DFT results

crystal & symmetry & functional & remark & calculated band gap [eV] & observed \\
\hline
Sc$_{2}$Sn$_{5}$ & Pmmn & PBEsol & - & 0.0 & - \\
Mn$_{4}$RhS$_{8}$ & C2/m & HSE06 & - & 0.2 & - \\
SnIrSe & P21/c & HSE06 & - & 0.9 & - \\
SrPdTeO$_{6}$ & P-31c & r²SCAN+rVV10 & - & 2.2 & - \\
NaHgF$_{3}$ & R3c & HSE06 & - & 3.4 & - \\
AgCuCdSiTe$_{4}$ & I-4 & r²SCAN+rVV10 & - & 0.9 & - \\
perovskite CaHfO$_{3}$ & - & QSGW & - & 8.3 & - \\
NaAgGa$_{2}$O$_{4}$ & I-4 & r²SCANh & - & 2.2 & - \\
Sr$_{2}$La$_{2}$MgTi$_{3}$O$_{12}$ & P1 & HSE06 & - & 3.8 & - \\
CsErSe2 & R-3m & r²SCAN+rVV10 & 4f levels left out & 2.1 & - \\
K$_{2}$S & Fm-3m & HSE06 & - & 3.4 & - \\
Ba$_{2}$Ta$_{2}$O$_{7}$ & Cmcm & HSE06 & - & 4.4 & - \\
Li$_{2}$CdSnS$_{4}$ & I-4 & r2SCAN & - & 2.6 & Li2CdSnS4 (Pmn21): optical gap 3.26 eV (diffuse-reflectance spectroscopy) \\
VS & P63/mmc & r2SCAN & - & 1.2 & - \\
Rb$_{2}$WO$_{4}$ & Pnma & r²SCANh & - & 6.1 & - \\
CrSiSe3 & R-3 & HSE06 & - & 2.1 & - \\
Ag$_{3}$NSeO$_{3}$ & R3c & HSE06 & - & 1.8 & - \\
LiSn$_{2}$Te$_{3}$ & P-3m1 & r²SCAN+rVV10 & - & 0.0 & - \\
Rb3Pd4F12 & R-3m & HSE06 & - & 0.0 & - \\
Sr$_{2}$Ga$_{2}$O$_{5}$ & Pbam & HSE06 & - & 3.1 & - \\
BeGeN2 & Pna21 & G0W0 with spin-orbit coupling & - & 5.5 & BeGeN2 (Pmc21): band gap 4.9 eV (powder, diffuse reflectance) \\
Sc$_{2}$TiO$_{5}$ & Cmc2$_{1}$ & HSE06 & - & 5.0 & - \\
MgBeGe$_{2}$As$_{4}$ & I-4 & r²SCAN+rVV10 & - & 0.9 & - \\
BaNd$_{2}$S$_{4}$ & Pnma & HSE06 & 4f levels left out & 2.5 & - \\